Benchmark for CaFeO2Cl (C2/m)

### Volume
| source | value | notes |
|---|---|---|
| lab | 16.21 Å³/atom | diffraction |
| DFT-PBEsol | 15.6 Å³/atom | calculated |
| r2SCAN+U | 16.27 Å³/atom | calculated |
| CHGNet 0.3.0 (machine-learned potential) | 16.91 Å³/atom | calculated |
| DFT-r2SCAN | 16.16 Å³/atom | calculated |
| DFT-PBE | 16.52 Å³/atom | calculated |